DFT results

monoclinic Ta$_{2}$RuSi$_{2}$ (C2/m), neutral tantalum vacancy defect, 30-atom supercell, referenced to the pure elements / r²SCAN / defect formation energy 2.6 eV
monoclinic CdPbI4 (#12), two-dimensional crystal, 1-layer slab / HSE06+D3 / mean nearest-neighbor separation 3.062 Å / thickness t measured between outermost atomic centres 3.645 Å / lattice parameter a 4.410 Å / lattice parameter b 7.790 Å
tetragonal CaSc$_{2}$In$_{3}$ (P4/mmm), lanthanum substituting for calcium, 1 in every 4 substituted / LDA / electronic density of states near the Fermi level (within about 0.4 eV) 0.718 states/eV per atom
Mg2Cd3S4Te (R3m), neutral Mg vacancy (next to 1 S and 3 Te), 40-atom cell, from the pure elements / r2SCAN+D3(BJ)-ATM (remark: doubtful) / defect formation energy 3.7 eV
orthorhombic BiVO$_{4}$ (Pnna), neutral native oxygen interstitial, 48-atom supercell, referenced to the pure elements / BEEF-vdW (remark: doubtful: it includes the strain energy of another functional's geometry) / defect formation energy 1.5 eV
LaCr4Se8 (R-3m), neutral H interstitial, 26-atom cell / PBEsol+DMFT / largest lasting magnetic moment of any d shell in the paramagnetic regime 3.128 Bohr magnetons / maximum equal-time d-shell moment 3.361 Bohr magnetons
orthorhombic In$_{4}$B$_{4}$P$_{2}$Sb$_{3}$As$_{3}$ (Fmm2) / PET-OMAD-S (machine-learned potential) / Hill-averaged shear modulus G$_{H}$ 36.03 GPa / VRH Young's modulus 93.64 GPa / highest Γ-point phonon frequency of the simulation cell 556.6 cm-1 / E$_{mix}$ (ref. In$_{2}$B$_{2}$PSb$_{3}$ and In$_{2}$B$_{2}$PAs$_{3}$, both P-4m2) -1.083 meV per atom / Poisson's ratio (Hill) 0.299 / calculated Vickers hardness (empirical relation) 5.441 GPa
tetragonal Fe$_{4}$CoPt$_{3}$ (100) (I4/mmm), 3.8 Å slab / PBEsol / electronic density of states near the Fermi level (within about 0.2 eV) 1.164 states/eV per atom / highest spin magnetic moment among all atomic sites 3.039 Bohr magnetons
orthorhombic InGa$_{5}$P$_{2}$As$_{4}$ (Pmm2), neutral arsenic vacancy defect (site 4 of 4), 24-atom supercell, referenced to the pure elements / PBEsol / defect formation energy 2.3 eV
monoclinic AgHg$_{2}$InS$_{4}$ (010) (Cm), 10.3 Å slab / LDA / CBM depth below vacuum 5.0 eV
Mg2SiO4 (Cmc21), Au substituting for Si, 1 in 10 / HISS / calculated largest E$_{g}$ near the Fermi energy 3.129 eV / calculated energy gap between occupied and unoccupied states 2.902 eV / net spin magnetic moment per cell 1 Bohr magnetons / highest spin magnetic moment among all atomic sites 0.439 Bohr magnetons [experiment: undoped Mg2SiO4 (forsterite, Pnma): band gap = 8.7 eV (300 K, normal-incidence specular reflectance)]
tetragonal Ir$_{4}$Rh$_{4}$Ni (I4/mmm) / HSE06 / electronic density of states near the Fermi level (within about 0.2 eV) 0.891 states/eV per atom
tetragonal V$_{3}$B$_{2}$ (P4/mbm), erbium substituting for vanadium (12-fold site), 1 in every 18 substituted / MACE-MPA-0 (machine-learned potential) / substitutional energy 2.9 eV
TiMo8 (I4/mmm) / PET-OMat-S (machine-learned potential) / Hill-averaged shear modulus G$_{H}$ 97.61 GPa / VRH Young's modulus 256.9 GPa / elastic constant C$_{11}$ 401.4 GPa / elastic constant C$_{12}$ 148.0 GPa / elastic constant C$_{13}$ 146.4 GPa / elastic constant C$_{33}$ 411.7 GPa
cubic V$_{3}$P (Pm-3n), arsenic substituting for phosphorus, 1 in every 8 substituted / GAM (remark: doubtful: it includes the strain energy of another functional's geometry) / substitutional energy 1.1 eV
tetragonal Au$_{4}$In$_{2}$SnSb (I4/mmm), lead substituting for tin, 1 in every 4 substituted / r2SCAN+SOC (remark: doubtful: it includes the strain energy of another functional's geometry) / substitutional energy 0.2 eV
hexagonal TaMoN$_{2}$ (P-6m2) / PBEsol / K$_{0}$ 365 GPa
rhombohedral As$_{2}$SSe$_{2}$ (R-3m), freestanding sheet, 1L / PBEsol+D3(BJ) / calculated smallest direct gap 1.073 eV
tetragonal Nb$_{5}$W$_{4}$Mo (P4/mmm) / HSE06 / calculated energy gap 0.0 eV
orthorhombic IrAsTe (Pmn2$_{1}$), neutral iridium antisite on the tellurium site, 24-atom simulation cell / rSCAN (remark: doubtful: the moment doesn't fit the electron count, so bands are partly filled on this k-mesh) / net spin magnetic moment per cell 0.857 Bohr magnetons / highest spin magnetic moment among all atomic sites 0.405 Bohr magnetons
orthorhombic TiMoNi$_{2}$Al$_{4}$ (Pmm2), neutral aluminum vacancy defect (next to 4 Al, 2 Mo, 6 Ni and 2 Ti), 32-atom supercell, referenced to the pure elements / MACE-MPA-0 (machine-learned potential) / defect formation energy 2.7 eV
B4 MgS / r²SCAN / average volume per atom 23 Å3/atom [experiment: MgS (Fm-3m): volume = 17.61 Å³/atom (diffraction)]
orthorhombic CuSiO$_{3}$ (Pmma) / r2SCAN+rVV10 (remark: not the ground state) / highest spin magnetic moment among all atomic sites 0.695 Bohr magnetons
monoclinic Fe$_{10}$Si (100) (C2/m), 5.0 Å slab / r²SCAN / magnetization M 2.6 Bohr magnetons per atom